LDA predicts that V2Mo5S13 (space group R3, No. 146) has a volume per atom of 16.3 A^3/atom.
r²SCAN gives BaLu2NiO5 (space group P4/mbm, No. 127) a volume per atom of 12.6 A^3/atom. As measured, BaLu2NiO5 (Pnma) has a volume of 13.13 Å³/atom (diffraction).
r²SCAN gives Ra2PdAu (space group P2_1/m, No. 11) a volume per atom of 34.7 A^3/atom.
r2SCAN+rVV10 gives Ba3Si4H2 (space group R-3m, No. 166) a volume per atom of 23.4 A^3/atom.
r²SCAN predicts that inverse perovskite Ca3PbO has a volume per atom of 22.6 A^3/atom. Experiment gives it a volume of 22.77 Å³/atom (diffraction).
PBE predicts that NiBe (space group Pm-3m) has a volume per atom of 8.9 A^3/atom.
r²SCAN gives Lu2O2(SO4) (lutetium oxysulphate) (space group I-42m, No. 121) a volume per atom of 12.0 A^3/atom.
r²SCAN predicts that Cs2SiTeSe2 (space group C2/m, No. 12) has a volume per atom of 40.2 A^3/atom.